Crystal, Symmetry, System, lab value, Method, Remark, Result
alpha-Sn, Fd-3m, -, "Debye temperature 210 K (gray); Sn (I41/amd): Poisson's ratio 0.33 (293 K, annealed), Vickers hardness 7.2 kgf/mm² (polycrystal, 99.8% Sn, cast), longitudinal speed of sound 3.32 km/s (298 K), transverse speed of sound 1.67 km/s (polycrystal, 295 K)", LDA, -, ν_VRH 0.247; Vickers hardness H_V from an empirical formula 4.204 GPa; aggregate compressional wave velocity V_P 3.721 km s⁻¹; aggregate shear-wave velocity V_S 2.157 km s⁻¹; Θ_D (elastic) 222.3 K
AlIn3P4, P-43m, -, -, PBEsol, -, ν_VRH 0.291; Vickers hardness H_V from an empirical formula 5.246 GPa; aggregate compressional wave velocity V_P 5.243 km s⁻¹; aggregate shear-wave velocity V_S 2.849 km s⁻¹; Θ_D (elastic) 328.0 K
rock salt TiC, "Fm-3m, no. 225", -, "Poisson's ratio 0.19 (face centered cubic), longitudinal speed of sound 10.12 km/s (ceramic, ultrasonic pulse-echo), transverse speed of sound 6.1 km/s (ceramic, 96% dense, pulse-echo ultrasonic), Debye temperature 845 K (calorimetric, per gram-atom of alloy, low-temperature heat capacity)", r2SCAN, -, ν_VRH 0.205; aggregate compressional wave velocity V_P 10.31 km s⁻¹; aggregate shear-wave velocity V_S 6.282 km s⁻¹; Θ_D (elastic) 954.6 K
cubic MoO3, -, -, "MoO3 (Pnma): Debye temperature 340 K (calorimetric, specific heat)", r2SCAN, -, ν_VRH 0.274; aggregate compressional wave velocity V_P 9.476 km s⁻¹; aggregate shear-wave velocity V_S 5.286 km s⁻¹; Θ_D (elastic) 733.3 K
c-BAs, -, -, "Poisson's ratio 0.22 (cubic), microindentation hardness 19 GPa, Debye temperature 800 K (zincblende)", PBE, -, ν_VRH 0.140; Vickers hardness H_V from an empirical formula 18.88 GPa; aggregate compressional wave velocity V_P 7.661 km s⁻¹; aggregate shear-wave velocity V_S 4.957 km s⁻¹; Θ_D (elastic) 672.0 K
BaCaTi2O6, "Fm-3m, no. 225", -, -, PBEsol, -, ν_VRH 0.243; aggregate compressional wave velocity V_P 8.123 km s⁻¹; aggregate shear-wave velocity V_S 4.735 km s⁻¹; Θ_D (elastic) 683.8 K
cubic perovskite RbMgF3, "Pm-3m, no. 221", -, -, PBEsol, -, ν_VRH 0.237; aggregate compressional wave velocity V_P 5.668 km s⁻¹; aggregate shear-wave velocity V_S 3.328 km s⁻¹; Θ_D (elastic) 462.4 K
TlCaF3, Pm-3m, on the lattice of CsCaF3, -, PBEsol, -, ν_VRH 0.287; aggregate compressional wave velocity V_P 3.722 km s⁻¹; aggregate shear-wave velocity V_S 2.035 km s⁻¹; Θ_D (elastic) 256.9 K
L12 Fe3Pt, Pm-3m, -, -, PBEsol, doubtful, ν_VRH 0.372
B2 AlCo, -, -, "Debye temperature 630 K (calorimetric, adiabatic low-temperature calorimetry)", r2SCAN, -, ν_VRH 0.225; aggregate compressional wave velocity V_P 7.719 km s⁻¹; aggregate shear-wave velocity V_S 4.596 km s⁻¹; Θ_D (elastic) 676.5 K
B1 BaTe, -, -, -, r2SCAN, -, ν_VRH 0.253; aggregate compressional wave velocity V_P 3.316 km s⁻¹; aggregate shear-wave velocity V_S 1.908 km s⁻¹; Θ_D (elastic) 178.3 K
ZnTe, -, -, "Poisson's ratio 0.3 (isotropic average of measured elastic constants), longitudinal speed of sound 3.8 km/s (298 K), Debye temperature 219.3 K (calorimetric, extrapolated to 0 K)", WC, -, ν_VRH 0.294; aggregate compressional wave velocity V_P 3.808 km s⁻¹; aggregate shear-wave velocity V_S 2.056 km s⁻¹; Θ_D (elastic) 225.6 K